First-principles data

In the lab, HfSe2 (P-3m1) shows a smallest direct gap of 2.02 eV (1T, reflectivity). According to GW (G₀W₀@PBE), 1T-hafnium diselenide in P-3m1 has a calculated lowest direct bandgap of 2.137 eV.

According to PBE+D3(BJ), tetragonal Rb3Na2Br5 in I4/mmm (at 2 GPa) (remark: doubtful: the cell isn't fully relaxed) has a calculated lowest direct bandgap of 4.070 eV.

According to PET-OMAD-S (machine-learned potential), CsKI2 in R-3m (at 2 GPa) has a mean atomic volume of 43 A^3/atom.

At the PBE+D3(BJ) level, orthorhombic TaMo2ReS8 in Pmm2 (+2% biaxial strain in the (010) plane) shows a calculated lowest direct bandgap of 1.190 eV.

At the r2SCAN level, a sheet of YCl3 (remark: without LO-TO splitting) shows an ω_max(Γ) of 311 cm^-1.

At the PBEsol level, cubic Ga2NAs in F-43m shows an average DOS within approximately ±0.4 eV of the Fermi level of 0.221 states/eV per atom.

According to PBE, tetragonal NaLaZr2O6 in P4/mmm (at 9 GPa) (remark: doubtful) has a lattice parameter along the a axis of 4.025 Å, a unit cell dimension c of 8.243 Å, a mean nearest-neighbor separation of 2.184 Å and a Zr-site bond length averaged over the 6 nearest neighbours of 2.044 Å.

When InN (P63mc) is measured, the volume is 15.39 Å³/atom (diffraction). According to GFN1-xTB (tight binding), wurtzite InN in P63mc has a mean atomic volume of 17 A^3/atom.

At the r2SCAN level, Na4HgP2 in R-3m shows a total (electronic + ionic) dielectric constant of 9.

At the SevenNet-l3i5 (machine-learned potential) level, orthorhombic Cd3CSe in Pmmm shows a heat of formation of 0.4 eV atom⁻¹.

At the revTPSS level, VMo4Si10 in I4/mmm (at 7.5 GPa) shows an average DOS within approximately ±0.4 eV of the Fermi level of 0.192 states/eV per atom.

At the PW91 level, RuRhTi2 in P4/mmm shows an average DOS within approximately ±0.2 eV of the Fermi level of 0.786 states/eV per atom and a mean magnitude of the group velocity on the Fermi surface of 3.846 10⁵ m/s.

At the PBE level, rhombohedral Zn4SnSe5 in R-3m shows a heat of formation of -0.4 eV atom⁻¹.

According to PBE, monoclinic LuAP (LuAlO3) in C2/m has a mean atomic volume of 12 A^3/atom.

According to PBEsol, InGa3O6 in Cm has an electron effective mass of 0.17 m_0.

In experiments on Si0.75Ge0.25 (diamond-type random alloy, Fd-3m), the highest zone-centre phonon is 502 cm⁻¹ (film, 300 K, Raman scattering). According to LDA, GeSi3 in P3m1 (remark: without LO-TO splitting) has an ω_max(Γ) of 503 cm^-1.